DFT results

## RuHfI6 (P-31m, #162), -0.75% biaxial strain in the (0001) plane
HSE06+D3 results
V/N: 37.4 A^3/atom

## Ni8PdCo3 (C2/m, #12)
DFT (r2SCAN) results
V/N: 11.0 A^3/atom

## ordered ZrS0.25Te1.75 (P3m1, #156)
BEEF-vdW results
V/N: 31.9 A^3/atom

## MgCu2-type Pd2Ba
DFT (r2SCAN) results
V/N: 21.4 A^3/atom

## Ruddlesden–Popper Ti2Sr3O7
hybrid DFT (HSE06) results
V/N: 12.8 A^3/atom
lab value: volume 12.92 Å³/atom (diffraction)

## ZnSe (P42/mnm)
DFT-LDA results
V/N: 23.0 A^3/atom
lab value: ZnSe (F-43m): volume 22.76 Å³/atom (diffraction)

## ZnCuBa2 (R3m, #160), at 3 GPa
hybrid DFT (HSE06) results
V/N: 33.5 A^3/atom

## CdMg3S2Te2 (Pm), +0.75% biaxial strain in the (001) plane
DFT (PBEsol) results
V/N: 28.2 A^3/atom

## Cs5H3F2 (C2/m), -1.2% biaxial strain in the (001) plane
r2SCAN+D4 results
V/N: 28.9 A^3/atom

## TaIrCoAl (R3m), -1% biaxial strain in the (110) plane
MACE-MPA-0 (machine-learned potential) results
V/N: 14.1 A^3/atom

## Pb3Sn2S3Se2 (R3m), at 2 GPa
hybrid DFT (HSE06) results
V/N: 26.0 A^3/atom

## AsPO4 (Cmcm)
DFT-LDA results
remark: doubtful: it relaxed to a cell whose proportions differ from the given one's by over 8%
V/N: 12.0 A^3/atom
lab value: AsPO4 (Pnma): volume 12.71 Å³/atom (diffraction)